Task: estimate the MACE-MPA-0 (machine-learned potential) result for Bi₃Y₄Sb (space group No. 221) (+4.5% [110]/[001] shear strain).
Answer: elastic strain energy 4.316 meV/atom and shear stress component 0.967 GPa

Q: What does GGA-PBE give for LaYAl2O6 (space group P4/mmm) (remark: doubtful)?
A: The hole conductivity effective mass (directional harmonic mean) is 0.872 m₀.

Task: estimate the PBE+D3(BJ) result for tetradymite-type Sb₂SeTe₂ (space group No. 166) (biaxially strained by +2% in the (0001) plane, cell otherwise fixed) (remark: without LO-TO splitting).
Answer: ω_max(Γ) 173 1/cm
As measured, unstrained Sb2SeTe2 (rhombohedral tetradymite-type, R-3m) has a highest zone-centre phonon of 168 cm⁻¹ (300 K, polarised micro-Raman).

Q: What does r²SCAN give for BiInAuCo (space group No. 31)?
A: The density of states N(E) averaged over approximately E_F ± 0.2 eV is 0.551 states/eV per atom.

Q: What does GGA-PBE give for CaBaOSe (space group No. 123) (at a pressure of 3 GPa)?
A: The calculated direct band gap is 1.545 eV.

Q: What does GGA-PBEsol give for ZnMnSe₂ (space group No. 12) (+2% equibiaxial strain in (001))?
A: The maximum first-shell bond length around zinc is 2.672 Å and the relative change in the (001) interplanar spacing is -1.972 %.

Q: What does GGA-PBE give for PbSc₂MgO₆ (space group No. 187)?
A: The electron effective mass m* is 0.60 m₀.

Q: What does GGA-PBEsol give for Zn₄MgO₅ (space group No. 160) (+0.5% equibiaxial strain in (0001))?
A: The cell volume per atom is 12 Å³/atom.

Task: estimate the LDA+U result for WTiCu₂O₆ (space group No. 146).
Answer: electron effective mass m* 0.97 m₀

Task: estimate the rigid-ion Morse (force field) result for MgZn2O3 (space group Cm) (+1.5% biaxial strain in the (001) plane).
Answer: cell volume per atom 12 Å³/atom

Task: estimate the GGA-PBEsol result for ScInN2 (space group P4/mmm) (+1.5% uniaxial strain along [001], other dimensions held).
Answer: average nearest-neighbor distance ⟨d_NN⟩ 2.272 Å, shortest In nearest-neighbour distance 2.272 Å and maximum first-shell bond length around indium 2.335 Å

Q: What does GFN1-xTB (tight binding) give for rock-salt lead(II) telluride?
A: The modulus of rigidity (Hill average) is 49.64 GPa, the isotropic Young's modulus in the Voigt–Reuss–Hill (VRH) scheme is 127.0 GPa, the elastic tensor component C11 is 318.6 GPa, the elastic tensor component C12 is -15.06 GPa, the elastic tensor component C44 is 14.98 GPa and the ν_H is 0.280.
Experiment gives it a shear modulus of 22 GPa (cubic, 293 K, polycrystal average from single-crystal data), a Young's modulus of 56.9 GPa, a C11 of 125.8 GPa (10 K, measured by Houston et al.), a C12 of 7.7 GPa (single crystal, 298 K, adiabatic), a C44 of 13.4 GPa (NaCl structure, single crystal, 298 K, ultrasonic) and a Poisson's ratio of 0.28 (300 K, ultrasonic pulse-echo).

Task: estimate the vdW-DF-C09 result for RhCuAl4 (space group Cmmm) (at 5 GPa).
Answer: cell volume per atom 16 Å³/atom

Task: estimate the LDA result for SrRuO3 (space group Imma) (at 5 GPa) (remark: doubtful: it includes the strain energy of another functional's geometry).
Answer: H − H(Cmcm) -18.25 meV/atom

Task: estimate the r²SCAN result for Sn2CSi5 (space group Cmm2) (-2.25% uniaxial strain along [010]).
Answer: maximum first-shell bond length around tin 2.543 Å and average lateral strain 0.515 %

Task: estimate the rigid-ion Morse (force field) result for ZnMg₃O₄ (space group No. 65) (-1.6% uniaxial deformation along [010]).
Answer: elastic strain energy 1.967 meV/atom and uniaxial normal stress (compression negative) -4.314 GPa

Q: What does LDA give for AlScYN₃ (space group No. 156)?
A: The elastic tensor component C33 is 448.6 GPa, the elastic tensor component C44 is 133.3 GPa, the ν_H is 0.247, the polycrystalline P-wave velocity is 8.738 km s⁻¹, the transverse acoustic velocity v_T in polycrystalline form is 5.061 km s⁻¹ and the Debye temperature from elastic constants is 751.9 K.

Q: What does MACE-MPA-0 (machine-learned potential) give for Hf₂SrBaO₆ (space group No. 225)?
A: The formation energy is -3.5 eV/atom.

Q: What does PBE+D3(BJ) give for AsSb₃Se₂Te₄ (space group No. 6)?
A: The cell volume per atom is 28 Å³/atom.

Task: estimate the PBE+D3(BJ) result for HfZrI4Cl4 (space group P2).
Answer: average distance from the I site to its first coordination shell 2.858 Å

Task: estimate the LDA result for indium(III) phosphide (InP).
Answer: electron effective mass m* 0.05 m₀
Experimentally, it has an electron mass of 0.08 m_e (zincblende, 298 K).

Task: estimate the PET-OMat-S (machine-learned potential) result for Ni₃PdSi₄ (space group No. 6) (remark: without LO-TO splitting).
Answer: ω_max(Γ) 404 1/cm

Q: What does LDA give for WVMo2S8 (space group P-6m2)?
A: The calculated energy band gap is 0.0 eV.

Q: What does r²SCAN give for TiZr₂GeO₈ (space group No. 8) (-1.2% equibiaxial strain in (010))?
A: The maximum first-shell bond length around zirconium is 2.196 Å and the relative change in the (010) interplanar spacing is 0.970 %.

Task: estimate the GGA-PBE result for NbTaK₂O₆ (space group No. 123).
Answer: formation energy -2.6 eV/atom

Q: What does MACE-MPA-0 (machine-learned potential) give for yttrium niobate (YNbO₄) (space group No. 4) (-1.6% equibiaxial strain in (100))?
A: The elastic strain energy is 5.735 meV/atom and the average in-plane normal stress (+ tensile, − compressive) is -4.596 GPa.

Q: What does GGA-PBE give for Al₂CuNi (space group No. 8)?
A: The formation energy is -0.4 eV/atom.

Task: estimate the SevenNet-l3i5 (machine-learned potential) result for NbSnSr₂O₆ (space group No. 123).
Answer: bulk modulus K 141 GPa

Task: estimate the PBE0@PBE result for Cd₂PbSSe₂ (space group No. 164) (+1.2% equibiaxial strain in (0001)).
Answer: calculated direct band gap 1.967 eV

Task: estimate the GGA-PBEsol result for a nanosheet of Zr₄S₅Se₃ (both in-plane lattice constants changed by +3.2%).
Answer: CBM depth below vacuum 5.2 eV

Task: estimate the GGA-PBEsol result for Zn₂MgTe₃ (space group No. 156).
Answer: hole conductivity effective mass (directional harmonic mean) 0.263 m₀

Q: What does SCAN give for cubic perovskite NbSrO₃ (space group No. 221)?
A: The DOS at the Fermi level is 0.237 states/eV per atom.